Q: What does GGA-PBEsol give for CoPd [Pmmn, No. 59] (biaxial ε_∥ = +1.5%, (010) plane)?
A: The volume is 12.8 Å^3/atom.

Task: estimate the GLLB-SC result for tetragonal CaTiO3 [I4/mcm] (-3% uniaxial strain along [110], other dimensions held) (remark: doubtful).
Answer: conduction-band effective mass 0.99 mₑ

Task: estimate the GGA-PBEsol result for MnMoCN [P-6m2, No. 187] (strained +3.38% in shear between [0001] and [1-100]).
Answer: mean distance to the closest neighbouring atom 2.043 Å, minimum first-shell coordination distance d_min of N 2.038 Å and maximum first-shell bond length around nitrogen 2.174 Å

Q: What does DFT-LDA give for La2ScNb [Pmm2, No. 25]?
A: The volume is 24.5 Å^3/atom.

Q: What does PW91 give for Li2TaAsO6 [R3, No. 146] (biaxial ε_∥ = +2.4%, (0001) plane)?
A: The theoretical band gap E_g is 2.56 eV.

Task: estimate the r²SCAN result for Sr2TiSnO6 [I4/m].
Answer: volume 12.6 Å^3/atom

Task: estimate the r²SCAN result for rutile TiO2 [P42/mnm] (-0.5% biaxial strain in the (001) plane).
Answer: volume 10.3 Å^3/atom
In the lab, unstrained TiO2 (P42/mnm) shows a volume of 10.40 Å³/atom (diffraction).

Q: What does GGA-PBEsol give for MgZnW2O8 [P2, No. 3]?
A: The conduction-band effective mass is 1.63 mₑ.